First-principles data

Mn2Co4SiSb (R-3m) by PBE → density of states within about 0.2 eV of the Fermi level 0.499 states/eV per atom, spin polarisation near the Fermi level -3.55 %, largest spin moment on one atom 3.042 μB
ZrTa2NbN4 (Cmmm), 3 GPa by PBE → density of states within about 0.2 eV of the Fermi level 0.384 states/eV per atom
B2 RhZr by revPBE → density of states within about 0.2 eV of the Fermi level 0.979 states/eV per atom, mean Fermi velocity 5.340 10⁵ m/s
cubic perovskite potassium trifluorochromate(II) by LDA → density of states within about 0.2 eV of the Fermi level 0.185 states/eV per atom, spin polarisation near the Fermi level 100 %, largest spin moment on one atom 3.720 μB; vs lab value: KCrF3 (C2/m): ordered moment = 3.34 μB (for Cr, at 10 K, by neutron diffraction, on a polycrystal)
Zr6GaSn (P-6m2), (0001) in-plane biaxial strain of -3% by PBE (remark: doubtful: the average over energy may be far from the value at the Fermi level itself, and can even change the other way) → density of states within about 0.2 eV of the Fermi level 0.629 states/eV per atom
TaNiAl2 (I4/mmm), 4.5 GPa by r2SCAN → density of states within about 0.2 eV of the Fermi level 0.728 states/eV per atom, mean Fermi velocity 2.915 10⁵ m/s
elemental gallium-I, -2% [010] uniaxial strain by LDA → density of states within about 0.2 eV of the Fermi level 0.235 states/eV per atom, mean Fermi velocity 7.966 10⁵ m/s, energy relative to the unstrained cell 2.759 meV/atom, uniaxial stress, positive in tension -1.931 GPa
Zn2SeTe (P-6m2) by r2SCAN → density of states within about 0.2 eV of the Fermi level 0.185 states/eV per atom, mean Fermi velocity 4.884 10⁵ m/s